First-principles data

According to r²SCAN, orthorhombic Li4TiO4 (Cmcm) has a density of 2.61 g/cm³, an energy above competing phases of -5 meV/atom and a cohesive energy of 5.07 eV/atom. According to r2SCAN+D4, cubic GeH4 (P-43m) has a formation energy of 0.10 eV per atom. According to r2SCAN+U, rhombohedral Fe2O3 (R-3) has a volume of 10.7 Å³ per atom. As measured, Fe2O3 (R-3c) has a volume of 10.06 Å³/atom (diffraction). At the r²SCAN level, cubic ThCo4Sn (F-43m) (remark: the magnetic order is undecided) shows a largest atomic moment of 1.71 μB, a magnetisation of 0.73 T, a size of the spin polarisation at Fermi level of 92 % and a lead of parallel spins over the best other order of 0.0 meV per magnetic atom. At the r²SCAN level, hexagonal Co (P6_3/mmc) shows a density of 9.06 g/cm³, an energy above competing phases of 15 meV/atom, a cohesive energy of 4.72 eV/atom and a states at Fermi level of 0.70 per eV per atom. When Co (hcp, P63/mmc) is measured, the cohesive energy is 4.39 eV per atom. When Co (hexagonal, P63/mmc) is measured, the density is 8.9 g/cm³ (298 K). At the GGA-PBE level, orthorhombic CePtIn (Pnma) shows a largest atomic moment of 0.70 μB, a magnetisation of 0.14 T, a size of the spin polarisation at Fermi level of 71 % and a lead of parallel spins over the best other order of 6 meV per magnetic atom. At the r²SCAN level, orthorhombic HfCrB4 (Cmmm) shows a formation energy of -0.69 eV per atom. At the r²SCAN level, monoclinic Mg(ClO4)2 (C2/m) shows a calculated least direct gap of 6.61 eV. At the r²SCAN level, orthorhombic TlMnFeS3 (Pmm2) shows a largest atomic moment of 3.96 μB, a magnetisation of 0.00 T and a lead of parallel spins over the best other order of -340.8 meV per magnetic atom. According to r²SCAN, CeRe3B2 (P6/mmm) has a volume of 13.9 Å³ per atom. According to r²SCAN, MoNi4Be5 (P4/mmm) has a largest atomic moment of 0.09 μB, a magnetisation of 0.03 T, a size of the spin polarisation at Fermi level of 9 % and a lead of parallel spins over the best other order of 1 meV per magnetic atom. At the r2SCAN+rVV10 level, monoclinic Li4Sr3V2N6 (C2/m) shows a density of 4.05 g/cm³, an energy above competing phases of 91 meV/atom and a cohesive energy of 4.44 eV/atom. According to r²SCAN, rhombohedral MgInGaTe4 (R3m) has a density of 5.11 g/cm³, an energy above competing phases of 28 meV/atom and a cohesive energy of 2.88 eV/atom. According to HSE, rhombohedral Li2SeBr6 (R-3) has a calculated band gap of 3.19 eV. According to DD-r2SCANH, demartinite (K2SiF6) (P63mc) has a calculated band gap of 14.10 eV. In experiments on K2SiF6 (Fm-3m), the optical gap is 9.6 eV (powder, 7.3 K, exciton peak in synchrotron VUV luminescence excitation spectrum). At the r²SCAN level, tetragonal MnGaP2 (I-42d) shows a magnetic moment of 1.00 μB per atom.